Calculations on PbO (P4/nmm) (on the lattice of SnO) with PBE+D3(BJ) (remark: without LO-TO splitting) yield an ω_max(Γ) of 477 cm-1. With PET-OMat-S+D3(BJ) (machine-learned potential), we obtain for 2H-tungsten diselenide (-1.2% (0001) biaxial strain) (remark: without LO-TO splitting) an ω_max(Γ) of 308 cm-1. As measured, unstrained WSe2 (P63/mmc) has a highest zone-centre phonon of 310 cm⁻¹ (resonant Raman scattering). With r2SCAN, we obtain for rock-salt NaCl (Fm-3m) (on the lattice of AgCl) (remark: without LO-TO splitting) an ω_max(Γ) of 196 cm-1. In the lab, NaCl (Fm-3m) shows a highest zone-centre phonon of 164 cm⁻¹ (film, far-infrared transmission). Calculations on Al3 Cu2 Ru1 (Fmm2, No. 42) with MACE-MPA-0 (machine-learned potential) (remark: without LO-TO splitting) yield an ω_max(Γ) of 385 cm-1. Calculations on wurtzite tin carbide with PBEsol (remark: without LO-TO splitting) yield an ω_max(Γ) of 636 cm-1. With MACE-MPA-0 (machine-learned potential), we obtain for Mg3 P4 Sb2 (P-43m, No. 215) (+1.2% (001) biaxial strain) (remark: without LO-TO splitting) an ω_max(Γ) of 256 cm-1. With PBE, we obtain for MgAg2In (Fm-3m) (on the lattice of LiAg2In) (remark: without LO-TO splitting) an ω_max(Γ) of 219 cm-1. Calculations on NaCl-type gallium(III) nitride with r2SCAN (remark: without LO-TO splitting) yield an ω_max(Γ) of 252 cm-1. Experiment gives GaN (F-43m) a highest zone-centre phonon of 552 cm⁻¹. Calculations on As1 B2 Sb1 (P-4m2, No. 115) (-1% (001) biaxial strain) with MACE-MPA-0+D3(BJ) (machine-learned potential) (remark: without LO-TO splitting) yield an ω_max(Γ) of 522 cm-1. Calculations on beta-indium monoselenide with PBE+D3(BJ) (remark: without LO-TO splitting) yield an ω_max(Γ) of 224 cm-1. Experimentally, it has a highest zone-centre phonon of 227 cm⁻¹ (micro-Raman at room temperature). With SevenNet-0 (machine-learned potential), we obtain for Ag2 Ni1 Pt1 (P3m1, No. 156) (remark: without LO-TO splitting) an ω_max(Γ) of 233 cm-1. Calculations on ordered In0.5Ga0.5P0.5As0.5 (P-4m2, No. 115) (-2.4% (110) biaxial strain) with PBE (remark: without LO-TO splitting) yield an ω_max(Γ) of 336 cm-1. Calculations on C2 Hf2 N1 Ti1 (I4mm, No. 107) with PET-MAD-S 1.6 (machine-learned potential) (remark: without LO-TO splitting) yield an ω_max(Γ) of 693 cm-1. Calculations on BaF2 (Pnma) (on the lattice of PbF2) with PBEsol (remark: without LO-TO splitting) yield an ω_max(Γ) of 380 cm-1. Experiment gives unstrained BaF2 (fluorite, Fm-3m) a highest zone-centre phonon of 240.9 cm⁻¹ (single crystal, 300 K, Raman spectroscopy). With Buckingham (force field), we obtain for titania (anatase) (-2.25% [001] uniaxial strain) (remark: without LO-TO splitting) an ω_max(Γ) of 819 cm-1. In the lab, unstrained TiO2 (anatase, I41/amd) shows a highest zone-centre phonon of 639 cm⁻¹ (powder, Raman). Calculations on ordered W0.5Mo0.5O3 (P21, No. 4) (+0.8% (001) biaxial strain) with PET-MAD-S 1.6 (machine-learned potential) (remark: without LO-TO splitting) yield an ω_max(Γ) of 992 cm-1.